Calculated properties

DFT-HSE06 run on CdZn2STeSe (space group Cm) finished: V/N = 25.8 Å³ per atom
r2SCAN+D3(BJ) run on Bi4Te3S3 (space group Pmn21) finished: V/N = 31.4 Å³ per atom
MACE-MPA-0+D3(BJ) (machine-learned potential) run on Na2ZrSe3 (space group C2/m) finished: V/N = 23.3 Å³ per atom [experiment: volume 23.81 Å³/atom (diffraction)]
GFN1-xTB (tight binding) run on Si3GeC4 (space group Amm2) finished: V/N = 12.1 Å³ per atom
PET-OMat-S (machine-learned potential) run on Si4C3Sn (space group Cm) finished: V/N = 14.0 Å³ per atom
DFT-PBEsol run on CuBSTe (space group I212121) finished: V/N = 17.1 Å³ per atom
DFT-PBEsol run on TiNiCuAl (space group F-43m) finished: V/N = 12.8 Å³ per atom
DFT-PBEsol run on Ga6AlInAs6Sb2 (space group Pm) finished: V/N = 24.8 Å³ per atom
EAM (force field) run on Ni2CuAl5 (space group P2) finished: V/N = 14.9 Å³ per atom
DFT-r2SCAN run on Ca6IrAg5 (space group Cmmm) finished: V/N = 23.9 Å³ per atom
DFT-PBEsol run on Lu4SnGeTe2 (space group I-4) finished: V/N = 36.3 Å³ per atom
DFT-HSE06 run on SrCaMg4As2P2 (space group Cmmm) finished: V/N = 22.9 Å³ per atom
DFT-r2SCAN run on YbZnSn (space group P6_3mc) finished: V/N = 22.8 Å³ per atom [experiment: volume 23.32 Å³/atom (diffraction)]
DFT-PBEsol run on Sr4ZnHg3O8 (space group R-3m) finished: V/N = 19.7 Å³ per atom
EAM (force field) run on Ta3Mo (space group Pmma) finished: V/N = 17.3 Å³ per atom
OFR2 run on Sc6ON4 (space group C2/m) finished: V/N = 12.3 Å³ per atom